Simulation summary

compound	space group	system	functional	remark	result	lab value
cubic TiPdSi	F-43m, no. 216	-	DFT (PBE)	-	shear modulus (Hill average) 55.42 GPa; Young's modulus (Hill average) 148.3 GPa; elastic constant C11 194.9 GPa; elastic constant C12 131.1 GPa; elastic constant C44 80.19 GPa	-
orthorhombic ScTaO4	Pnc2, no. 30	-	DFT-LDA	-	mean electron mass 1.35 electron masses	-
hexagonal Y2InGaO6	P-6m2, no. 187	+1% [1-100] uniaxial strain	DFT (PBEsol)	-	mean electron mass 0.37 electron masses	-
tetragonal TiTaCSi	P4/mmm, no. 123	-	MACE-MPA-0 (machine-learned potential)	-	elastic constant C44 65.70 GPa; Poisson's ratio (Hill average) 0.261; longitudinal speed of sound in a polycrystal 6.108 km/s; transverse speed of sound in a polycrystal 3.473 km/s; elastic Debye temperature 481.3 K	-
orthorhombic Sr2Zn3O5	Immm, no. 71	under 4 GPa	rigid-ion Morse (force field)	-	volume 12 Å³ per atom	-
TaTi3Zn2Si2	Fmm2	-	DFT (PBEsol)	-	lattice constant a 5.498 Å; lattice constant b 7.737 Å; lattice constant c 10.98 Å; density 7.277 g/cm³; mean distance to the nearest neighbour 2.710 Å	-
wurtzite GaN	-	(10-10) biaxial strain, ε∥ = +2.4%, ε⊥ = 0	DFT (PBE)	-	theoretical band gap 1.3 eV	unstrained GaN (wurtzite, P63mc): band gap = 3.51 eV (2 K)
cubic Li2AuGa	F-43m, no. 216	under 15 GPa	PET-OMAD-S (machine-learned potential)	without LO-TO splitting	top optical phonon 482 cm⁻¹	-